First-principles data

crystal & space group & case & theory & remark & result & experimental value \\
\hline
α-Ge$_{3}$N$_{4}$ & - & $\mathrm{In_{Ge}}$ center (site 2 of 2), 1 of 12 replaced & GGA-PBEsol & doubtful & M$_{tot}$ per cell 0.500 μ_B; largest atomic spin magnetic moment 0.149 μ_B & - \\
CdCoTe2 & R3m & - & GGA-PBEsol & not the ground state & volume 28 A^3/atom & - \\
AgCo$_{3}$ & Pmmn, orthorhombic & (100) facet, 4.1 Å thick layer & EAM (force field) & - & surface energy 1.5 J m⁻² & - \\
Pb$_{6}$S$_{5}$Se & C2/m, monoclinic & (010) facet, 19.2 Å thick layer & GGA-PBE & - & IP 4.3 eV & - \\
Cu$_{3}$Ni & R$\bar{3}$m, rhombohedral & (11$\bar{2}$0) facet, 5.0 Å thick layer & GGA-PBE & - & density of states within about 0.2 eV of the Fermi energy 0.721 states/eV per atom; spin polarization ratio near the Fermi energy -39.35 %; largest atomic spin magnetic moment 0.491 μ_B & - \\
lonsdaleite (C) & P63/mmc & (10-11) surface, 4.8 Å film, hydrogen-capped & PBE+D3 & - & IP 3.9 eV & - \\
NbW3Te8 & Pm & Sn substituting for Nb, 1 in 4 & r²SCAN+rVV10 & - & density of states within about 0.4 eV of the Fermi energy 0.332 states/eV per atom & - \\
Re$_{2}$S$_{3}$Se$_{3}$W & - & free-standing 2D crystal & LDA & doubtful: it includes the strain energy of another functional's geometry & heat of formation -0.5 eV/atom & - \\
AgAlS$_{2}$ & P3m1, trigonal & $\mathrm{Sc_{Al}}$ center, 1 of 9 replaced & GGA-PBE & doubtful: it includes the strain energy of another functional's geometry & ΔE$_{sub}$ -1.8 eV & - \\
Hf2Si3C5 & Cm & V substituting for Hf (site 1 of 2), 1 in 6 & MACE-MPA-0 (machine-learned potential) & - & ΔE$_{sub}$ -1.3 eV & - \\
Al$_{3}$As$_{4}$Ga$_{2}$Sb & R3m, rhombohedral & (11$\bar{2}$0) facet, 8.2 Å thick layer & optB88-vdW & - & electron affinity χ 4.2 eV & - \\
F$_{4}$FeMg & Cmmm, orthorhombic & - & GGA-PBEsol & - & lowest optical phonon frequency at Γ (imaginary shown as negative) -75.87 1/cm & - \\
NbSi$_{4}$Ti & Amm2, orthorhombic & - & PET-OMAD-S (machine-learned potential) & - & shear modulus (VRH average) 90.43 GPa; VRH Young's modulus 224.3 GPa & - \\
tetragonal HfO$_{2}$ & - & - & GGA-PBE & - & volume 11 A^3/atom & HfO2 (P21/c): volume = 11.53 Å³/atom (diffraction) \\
PtSe$_{4}$Ta & P$\bar{3}$m1, trigonal & $\mathrm{Cr_{Pt}}$ center, 1 of 4 replaced & rev-vdW-DF2 & - & ΔE$_{sub}$ -0.2 eV & - \\
Mn$_{2}$Ni$_{3}$Pt$_{3}$ & P4mm, tetragonal & $\mathrm{Mn_{Ni}}^{0}$ center (next to 4 Mn, 6 Ni and 2 Pt), 32-atom supercell & GGA-PBEsol & - & density of states within about 0.4 eV of the Fermi energy 0.963 states/eV per atom; spin polarization ratio near the Fermi energy 20.50 %; M$_{tot}$ per cell 36.96 μ_B; largest atomic spin magnetic moment 3.427 μ_B & - \\
ordered Ge$_{0.5}$Si$_{2.5}$N$_{4}$ & Pm, monoclinic & $\mathrm{V_{Si}}^{0}$ center (site 5 of 5), 28 atoms per supercell, pure elements as reference & MACE-MPA-0+D3(BJ) (machine-learned potential) & - & ΔE$_{f}$ 11.9 eV & - \\
Ta2O5 & Pmmn & (010) surface, 6.6 Å film & GGA-PBEsol & - & electron affinity χ 3.9 eV & Ta2O5 (phase not stated): electron affinity = 3.2 eV \\
CrSi$_{2}$ & I4/mmm, tetragonal & - & GGA-PBEsol & - & density of states within about 0.4 eV of the Fermi energy 0.161 states/eV per atom & - \\
Co2IrNiSi4 & Pm & - & GFN1-xTB (tight binding) & - & volume 13 A^3/atom & - \\
BiITe & P3m1, trigonal & - & HSE06@PBE & - & calculated energy gap 1.7 eV & band gap = 0.36 eV (trigonal polar layered, optical spectroscopy) \\
NiCuAl & I4mm & - & PET-OMat-S (machine-learned potential) & - & volume 12 A^3/atom & - \\
Ni2MnIn & Fm-3m & neutral Mn-on-Ni antisite, 32-atom cell & GGA-PBE & - & average displacement of first-nearest-neighbor atoms away from the defect site 0.055 Å; greatest distance moved by any host atom 0.059 Å & - \\
wurtzite BN & - & (10$\bar{1}$0) facet, 13.3 Å thick layer & PET-MAD-S 1.6 (machine-learned potential) & - & surface energy 2.2 J m⁻² & - \\